{"compound": "SnTlRbF6 (11-20)", "space_group": "P3m1", "system": "9.3 Å thick", "method": "HSE06", "calculated bandgap [eV]": 6.2}
{"compound": "ZrSiSe (1 0 0)", "space_group": "P4/nmm", "system": "5.4 Å thick", "method": "PBEsol", "calculated bandgap [eV]": 0.0}
{"compound": "YCu", "space_group": "Pm-3m", "system": "(110) surface, 7.3 Å film", "method": "PW91", "calculated bandgap [eV]": 0.0, "expt.": "bulk YCu (B2 (CsCl type), Pm-3m): band gap 0 eV (a metal, no gap)"}
{"compound": "NaNbCl6", "space_group": "P21/c", "system": "sheet, 1 layer", "method": "r2SCAN+D3(BJ)", "calculated bandgap [eV]": 2.6}
{"compound": "Zn3MgO4 (0 1 0)", "space_group": "Amm2", "system": "4.0 Å thick", "method": "PW91", "calculated bandgap [eV]": 0.0, "expt.": "Zn3MgO4 (alloy, P63mc): band gap 3.83 eV (film, optical absorption)"}
{"compound": "Zn3Cd2S4Se (11-20)", "space_group": "R3m", "system": "7.9 Å thick", "method": "PBEsol", "calculated bandgap [eV]": 1.9}
{"compound": "hexagonal LaCl3", "space_group": "P63/m", "system": "(0001) surface, 6.6 Å film", "method": "PBE", "calculated bandgap [eV]": 3.3, "expt.": "bulk LaCl3 (P63/m): optical gap 6.53 eV (10 K, luminescence excitation spectrum)"}
{"compound": "BN", "system": "(110) film, ca. 9 Å thick, outermost boron exchanged for indium", "method": "PBEsol", "calculated bandgap [eV]": 0.0}
{"compound": "TiHfS2Se2", "space_group": "Cm", "method": "PBE", "calculated bandgap [eV]": 0.0}
{"compound": "Sn3GeO4", "space_group": "I4mm", "system": "sheet, 1L", "method": "HSE06@PBE", "calculated bandgap [eV]": 3.8}
{"compound": "Bi2Te3", "space_group": "R-3m", "method": "r2SCAN+D3(BJ)", "calculated bandgap [eV]": 0.4, "expt.": "band gap 0.13 eV (rhombohedral tetradymite, earlier experiments)"}
{"compound": "TeSe5", "space_group": "C2", "method": "HSE06@PBE", "calculated bandgap [eV]": 1.2}
{"compound": "C54-TiSi2 (0 1 0)", "system": "6.1 Å thick", "method": "LDA", "calculated bandgap [eV]": 0.0, "expt.": "bulk TiSi2 (Fddd): band gap 0 eV (a metal, no gap)"}
{"compound": "α-SnSe", "space_group": "Pnma", "method": "rev-vdW-DF2", "calculated bandgap [eV]": 0.6, "expt.": "band gap 0.8 eV (orthorhombic layered (GeS type), single crystal, 300 K, optical reflectance)"}
{"compound": "Ge2SSe", "space_group": "P21/m", "method": "GLLB-SC", "calculated bandgap [eV]": 1.7, "expt.": "Ge2SSe (alloy, Pnma): band gap 1.38 eV (polarised absorption and photoreflectance)"}
{"compound": "SnSiGe2", "space_group": "P63mc", "method": "PBE", "calculated bandgap [eV]": 0.0}
{"compound": "Mn12Si3Ge", "space_group": "Pm-3m", "method": "PW91", "remark": "doubtful", "calculated bandgap [eV]": 0.0}
{"compound": "Ga2TeSe", "space_group": "P-6m2", "method": "HSE06", "calculated bandgap [eV]": 0.8, "expt.": "GaTe0.5Se0.5 (alloy, monoclinic, C2/m): band gap 1.8 eV (nanostructure, photoluminescence)"}
{"compound": "InAlN2", "space_group": "P4/mmm", "method": "HSE06@PBE", "calculated bandgap [eV]": 2.4, "expt.": "Al0.5In0.5N (alloy, wurtzite, P63mc): optical gap 2.56 eV (film, sputtered on sapphire, degenerate n-type 10^20-10^21 cm-3, Burstein-Moss shifted)"}
{"compound": "ZrO2", "system": "(001) film, ca. 8 Å thick, outermost zirconium exchanged for germanium", "method": "HSE06@PBE", "calculated bandgap [eV]": 4.4}
{"compound": "HgK2O2 (1 0 0)", "space_group": "I4/mmm", "system": "7.8 Å thick", "method": "HSE06@PBE", "calculated bandgap [eV]": 2.7}
{"compound": "SnC (10-10)", "space_group": "P63mc", "system": "slab thickness 6.2 Å, H-passivated", "method": "HSEsol", "calculated bandgap [eV]": 3.1}
{"compound": "NaAsF6", "system": "(001) film, about 8 Å thick (on the ordered crystal's own axes)", "method": "HSE06", "calculated bandgap [eV]": 7.7}
{"compound": "Al3PAs2", "space_group": "P3m1", "method": "PBE", "calculated bandgap [eV]": 1.4}